Formula  Symmetry  System  Method  Remark  Electron affinity χ [eV]  observed
RbInS2  C2/c  (111) surface, terminated by In over 2 Rb, from the bulk band edges  HSE06  -  2.05  -
KMnO4  Pnma  (210) surface, terminated by O over O and KMnO2, from the bulk band edges  HSE06  -  5.62  -
elpasolite Rb2KBiF6  -  (100) surface, terminated by KBiF4 over F, from the bulk band edges  r2SCAN  -  -0.91  -
CuAlCOCl4  P-1  (011) surface, ending in O (out of OCl) over C, Cl (out of OCl) and Cu, from the bulk band edges  r2SCAN+rVV10  -  2.66  -
Zn3MoN4  Pmn21  (001) surface, ending in 3 N over Zn3Mo, from the bulk band edges  r2SCAN  -  4.10  -
BaSiO3  P212121  (001) surface, terminated by O over Ba, from the bulk band edges  HSE06  -  -0.10  -
α-SnS  Pnma  (100) surface, ending in Sn over S, from the bulk band edges  HSE06  -  3.46  electron affinity 3.78 eV (orthorhombic (GeS-type, Pnma), (100) face, photoemission plus optical absorption)
Cd4TeSeS2  I-42m  (110) surface, terminated by Cd over 2 S, from the bulk band edges  HSE06  -  4.47  -
NaYTiO4  Pbcm  (100) surface, terminated by Na over O, from the bulk band edges  HSE06  -  1.60  -
Cs2GeSe3  C2/m  (20-1) surface, ending in Cs over Se, from the bulk band edges  r2SCAN+rVV10  -  2.31  -
Mg2Nb2O7  C2/m  (110) surface, terminated by O over O and Mg, from the bulk band edges  HSE06  -  3.78  -
MgB2C2  Cmce  (001) surface, terminated by half a plane of Mg over BC3, B6C2 and BC3, from the bulk band edges  r2SCAN  -  2.47  -
RbNdW2O8  C2/c  (001) surface, terminated by O over O and O, from the bulk band edges  HSE06  4f levels left out  2.93  -
CsHg5Cl11  C2/m  (010) surface, terminated by 2 Cl over 2 Hg, from the bulk band edges  HSE06  -  4.14  -
Ba2RuF8  C2/m  (010) surface, ending in 2 F over Ba2RuF4, from the bulk band edges  HSE06  -  4.56  -
CaCu2O3  Pmmn  (001) surface, terminated by Ca over O, from the bulk band edges  HSE06  The ionisation energy lies outside the usual range, so it may be wrong  -0.73  -
SrYAgSe3  Cmcm  (001) surface, terminated by half a plane of SrAgSe over Se, from the bulk band edges  HSE06  -  3.05  -
Cu2CdGeSe3S  Cm  (001) surface, ending in half a plane of Cu over 2 Se, from the bulk band edges  HSE06  -  4.15  -
TiSn2O6  P42/mnm  (100) surface, ending in 3 O over TiSn2, from the bulk band edges  r2SCAN  -  5.83  -
Ba4GeSiS8  Pmc21  (100) surface, terminated by S over Ba2SiS2, from the bulk band edges  HSE06  -  2.71  -
CdZnTe2  P-4m2  (100) surface, ending in CdTe over ZnTe, from the bulk band edges  HSE06  -  3.77  -
NaMgAs  P4/nmm  (001) surface, terminated by Na over As, from the bulk band edges  r2SCAN  -  1.36  -
Ba2Al6O11  Pnnm  (001) surface, terminated by AlO2 (out of AlO4) over Ba4Al2O6, from the bulk band edges  r2SCAN  -  0.36  -
In2TeS4  I4/m  (101) surface, terminated by S over In, S and Te, from the bulk band edges  r2SCAN+rVV10  -  4.26  -
Cd4OS3  Pmn21  (010) surface, terminated by Cd2S2 over CdO, from the bulk band edges  r2SCAN  -  5.27  -
ordered SiTe0.5Se1.5  Cm  (20-1) surface, terminated by Se over Te, from the bulk band edges  r2SCAN+rVV10  -  4.07  -
Ag3NSeO3  R3c  (10-11) surface, terminated by half a plane of O over AgNO, from the bulk band edges  r2SCAN  -  5.26  -
Cu4NiSi2S7  P1  (-111) surface, terminated by Si over S, from the bulk band edges  HSE06  -  3.32  -
AgSnO(AsO4)  C2/c  (110) surface, terminated by O over AgOAs, from the bulk band edges  HSE06  -  5.55  -
HgBeTe2  I-42d  (110) surface, terminated by Te over HgBe, from the bulk band edges  HSE06  -  3.55  -
BaNb2O6  Pmma  (100) surface, terminated by half a plane of BaO over O, from the bulk band edges  HSE06  -  3.20  -
Ge2SiO6  C2/c  (100) surface, terminated by half a plane of Ge2O2 over 2 O, from the bulk band edges  HSE06  -  2.96  -